First-principles data

compound  space group  system  method  result  experiment
mawbyite (H2PbFe2As2O10)  -  biaxial ε_∥ = -1%, (100) plane  PBE  atomic volume 11.9 Å3/atom  unstrained H2PbFe2As2O10 (C2/m): volume 11.50 Å³/atom (diffraction)
Ca3PTaO7  I4mm, No. 107  -  PBE+D3(BJ)  ρ_calc 4.637 g/cm^3; mean NN distance 2.006 Å; cell parameter a 3.907 Å; c lattice constant 20.84 Å; mean bond length between the P site and its 4 nearest neighbours 1.883 Å  -